Computed values

Ge3Si3N8 (space group C2), -1.2% biaxial strain in the (010) plane by SevenNet-l3i5 (machine-learned potential) => mean atomic volume 10.5 Å^3/atom
Sr2TiIrS6 (space group I4/m), at 3 GPa by PBE => mean atomic volume 20.2 Å^3/atom
Hg₂CdZnS₂Te₂ (space group P3m1), -2% biaxial strain in the (0001) plane by PET-OMat-S (machine-learned potential) => mean atomic volume 29.1 Å^3/atom
Co₃RuGeSi₃ (space group R3), +1.5% biaxial strain in the (0001) plane by PET-OMat-S (machine-learned potential) => mean atomic volume 12.1 Å^3/atom
ZnSe (zinc(II) selenide) (space group P6₄22) by PBE => mean atomic volume 21.3 Å^3/atom [experimental value: ZnSe (F-43m): volume = 22.55 Å³/atom (diffraction)]
AlGa₂YN₄ (space group I4̄m2) by r2SCAN => mean atomic volume 10.8 Å^3/atom
NiAs-type aluminium arsenide (space group P6₃/mmc) by GFN1-xTB (tight binding) (remark: doubtful: it relaxed to a cell whose proportions differ from the given one's by over 8%) => mean atomic volume 16.8 Å^3/atom [experimental value: AlAs (F-43m): volume = 22.67 Å³/atom (diffraction)]
Ge₃Sn (space group P6₃mc) by PBEsol => mean atomic volume 25.7 Å^3/atom
GeC (germanium carbide) (space group P6₃/mmc) by r2SCAN+D3(BJ) => mean atomic volume 17.8 Å^3/atom
GaAsP₂Se₆ (space group P2₁), +2% biaxial strain in the (100) plane by PET-OMat-S (machine-learned potential) => mean atomic volume 28.7 Å^3/atom
As2O3 (space group P-3m1) by revTPSS => mean atomic volume 11.5 Å^3/atom [experimental value: As2O3 (P21/c): volume = 16.56 Å³/atom (diffraction)]
TeMoO₆ (space group P4/mbm), at 10 GPa by r2SCAN => mean atomic volume 12.1 Å^3/atom
ZrMg₄N₄ (space group P4̄3m) by PBE => mean atomic volume 13.4 Å^3/atom
Co4Hf4Si7 (space group I4/mmm), -3% biaxial strain in the (001) plane by r2SCAN => mean atomic volume 13.0 Å^3/atom
α-quartz silicon dioxide by LDA => mean atomic volume 12.3 Å^3/atom [experimental value: volume = 12.55 Å³/atom (diffraction)]
AgMgP (space group P6̄2m) by PBE => mean atomic volume 17.8 Å^3/atom
W₂NbTaSe₈ (space group Pmm2), -3.6% biaxial strain in the (010) plane by r2SCAN+D3(BJ) => mean atomic volume 20.1 Å^3/atom
W₂SSe₃ (space group P3̄m1) by GFN1-xTB (tight binding) => mean atomic volume 18.4 Å^3/atom
GaAl3As4 (space group Amm2) by PET-OMat-S+D3(BJ) (machine-learned potential) => mean atomic volume 22.8 Å^3/atom
TaNbO5 (space group C2/m) by PBE+U => mean atomic volume 14.1 Å^3/atom
MoW₃S₈ (space group P6̄m2), -0.5% uniaxial strain along [1-100] by GFN1-xTB (tight binding) => mean atomic volume 17.1 Å^3/atom
RuLiN (space group P6₃mc), +1.6% biaxial strain in the (0001) plane by PBE => mean atomic volume 13.0 Å^3/atom
Sn₄CuAu₃ (space group P3̄m1) by PBE => mean atomic volume 22.6 Å^3/atom
AlInSc₂O₆ (space group R3), -2% biaxial strain in the (0001) plane by PBE => mean atomic volume 11.1 Å^3/atom
Sc₂Sn₂Se₅ (space group Cm) by r2SCAN => mean atomic volume 26.2 Å^3/atom
anti-NiAs-type niobium mononitride by PBEsol => mean atomic volume 10.4 Å^3/atom [experimental value: volume = 10.55 Å³/atom (diffraction)]
TiHfSr₂O₆ (space group P4/mmm), +3% biaxial strain in the (001) plane by PBE => mean atomic volume 13.8 Å^3/atom
RuRhBr6 (space group P-31m) by PBE+D3(BJ) => mean atomic volume 26.7 Å^3/atom
Ni₂Pd₃PtFe₂ (space group Amm2), +3.6% uniaxial strain along [010] by PET-OMat-S (machine-learned potential) => mean atomic volume 13.7 Å^3/atom
Ti₅NbHf₂Si₈ (space group Pmm2), +1.2% biaxial strain in the (010) plane by MACE-MPA-0 (machine-learned potential) => mean atomic volume 15.8 Å^3/atom
Ta₃Sn₃C₄Ge₂ (space group P3m1) by LDA => mean atomic volume 17.5 Å^3/atom
delta-tungsten mononitride, +1.6% uniaxial strain along [1-100] by PBE => mean atomic volume 10.5 Å^3/atom [experimental value: unstrained WN (P-6m2): volume = 10.23 Å³/atom (diffraction)]